r²SCAN run on Li2WO4 (lithium tungstate) (I-4) finished: optical permittivity ε_opt = 2.70, wavenumber of the lowest optical phonon at the Γ point = 198 cm-1, ω_max(Γ) with LO–TO splitting = 941 cm-1
r²SCAN run on Hg1 Li3 Te3 Tl1 (Pmm2) finished: optical permittivity ε_opt = 8.16
r²SCAN run on Pd1 S1 Sn1 (P2_13) finished: optical permittivity ε_opt = 27.52
r²SCAN run on TaOCl2 (tantalum oxide dichloride) (C2/m) finished: optical permittivity ε_opt = 4.46, lowest optic-mode frequency ω_opt,min = 63 cm-1, ω_max(Γ) with LO–TO splitting = 858 cm-1, refractive index for light polarised along the slowest principal axis = 2.33, largest principal Born effective charge of Ta = 9.17 e
r²SCAN run on Na1 O6 Ti2 Tm1 (Pmn2_1) finished: optical permittivity ε_opt = 5.52
r²SCAN run on Ge1 Pd1 S1 (P2_13) finished: optical permittivity ε_opt = 25.64, wavenumber of the lowest optical phonon at the Γ point = 114 cm-1, ω_max(Γ) with LO–TO splitting = 339 cm-1
r²SCAN run on Tl3InCl4 (P4mm) finished: optical permittivity ε_opt = 5.36
r²SCAN run on Ru1 Te1 Ti1 (F-43m) finished: optical permittivity ε_opt = 17.19, lowest optic-mode frequency ω_opt,min = 207 cm-1, ω_max(Γ) with LO–TO splitting = 302 cm-1, refractive index for light polarised along the slowest principal axis = 4.15, mean Born dynamical charge on Ru = -6.46 e
r²SCAN run on SrLu2O(BO3)2 (Pnma) finished: optical permittivity ε_opt = 3.04, wavenumber of the lowest optical phonon at the Γ point = 27 cm-1, ω_max(Γ) with LO–TO splitting = 1488 cm-1
r²SCAN run on As3 Ir1 Si3 (Cm) finished: optical permittivity ε_opt = 15.12
HSE run on ZnCN2 (P42/mmc) finished: optical permittivity ε_opt = 3.33, wavenumber of the lowest optical phonon at the Γ point = 43 cm-1, ω_max(Γ) with LO–TO splitting = 2314 cm-1
r²SCAN run on wolframite-type scandium niobate (P2/c) finished: optical permittivity ε_opt = 4.98, wavenumber of the lowest optical phonon at the Γ point = 140 cm-1, ω_max(Γ) with LO–TO splitting = 850 cm-1, average frequency ω_avg of the polar lattice vibrations = 256 cm-1
r²SCAN run on half-Heusler TiRhSb finished: optical permittivity ε_opt = 17.30, wavenumber of the lowest optical phonon at the Γ point = 207 cm-1, ω_max(Γ) with LO–TO splitting = 279 cm-1
r²SCAN run on cubic perovskite cesium tantalate finished: optical permittivity ε_opt = 5.70, lowest optic-mode frequency ω_opt,min = -277 cm-1, ω_max(Γ) with LO–TO splitting = 613 cm-1, refractive index for light polarised along the slowest principal axis = 2.39, largest principal Born effective charge of Ta = 8.85 e
r²SCAN run on Ge1 Li1 Sb1 Te3 (R3m) finished: optical permittivity ε_opt = 21.21
r²SCAN run on Cl3 La2 N1 (Ibam) finished: optical permittivity ε_opt = 4.08, wavenumber of the lowest optical phonon at the Γ point = 29 cm-1, ω_max(Γ) with LO–TO splitting = 559 cm-1, average frequency ω_avg of the polar lattice vibrations = 32 cm-1
r²SCAN run on yavapaiite-type BaSn(PO4)2 finished: optical permittivity ε_opt = 2.81
r²SCAN run on Ag1 Se2 Y1 (P-3m1) finished: optical permittivity ε_opt = 8.64
r²SCAN run on Al1 F6 Y1 (R-3) finished: optical permittivity ε_opt = 1.95, wavenumber of the lowest optical phonon at the Γ point = 79 cm-1, ω_max(Γ) with LO–TO splitting = 713 cm-1
HSE run on TlAlF4 (C2/c) finished: optical permittivity ε_opt = 2.61, wavenumber of the lowest optical phonon at the Γ point = 15 cm-1, ω_max(Γ) with LO–TO splitting = 763 cm-1
r²SCAN run on B2 O6 Rb1 Ta1 (Pmn2_1) finished: optical permittivity ε_opt = 3.09, wavenumber of the lowest optical phonon at the Γ point = -9 cm-1, ω_max(Γ) with LO–TO splitting = 1539 cm-1, ε_ionic = 8.6
r²SCAN run on monoclinic lanthanum tantalate (P2_1/c) finished: optical permittivity ε_opt = 4.73, wavenumber of the lowest optical phonon at the Γ point = 29 cm-1, ω_max(Γ) with LO–TO splitting = 866 cm-1, average frequency ω_avg of the polar lattice vibrations = 83 cm-1 [experimental value: electronic permittivity = 4.63 (monoclinic P21/c, ceramic, 300 K, infrared reflectivity fit)]
r²SCAN run on TlPbCl3 (R3c) finished: optical permittivity ε_opt = 4.05
r²SCAN run on ordered TlI1.5Br0.5 (I4mm) finished: optical permittivity ε_opt = 6.16